intermetallic Hf₈V₃CrIr₄ [Pm3̄m, #221] by DFT-r2SCAN => volume 17.3 Å³ per atom
foordite (SnNb₂O₆) by DFT-PBEsol => volume 12.8 Å³ per atom [measured: volume = 12.87 Å³/atom (diffraction)]
Al4Se4TeS [Pmm2], -1.5% biaxial strain in the (100) plane by DFT-PBEsol (remark: doubtful) => hole mass (harmonic mean over directions) 0.579 m_e
Hf₂InP (hafnium indium phosphide) [P6₃/mmc, #194] by SevenNet-0 (machine-learned potential) (remark: without LO-TO splitting) => highest zone-center phonon frequency 337 cm⁻¹
In2B2P3As [P3m1] by DFT-r2SCAN => volume 18.0 Å³ per atom
LuMnOTe₂ [C2/m, #12] by DFT-PBEsol => density of states within about 0.2 eV of the Fermi level 0.361 states/eV per atom, largest spin moment on one atom 3.944 μB
C₂₄H₁₄N₂O₂Se₂ [P2₁/c, #14] by revTPSS (remark: doubtful) => hole mass (harmonic mean over directions) 4.356 m_e
ordered CsHgBrI₁.₅Cl₀.₅ [Pm, #6], -0.8% uniaxial strain along [001] by DFT-r2SCAN (remark: doubtful) => hole mass (harmonic mean over directions) 1.924 m_e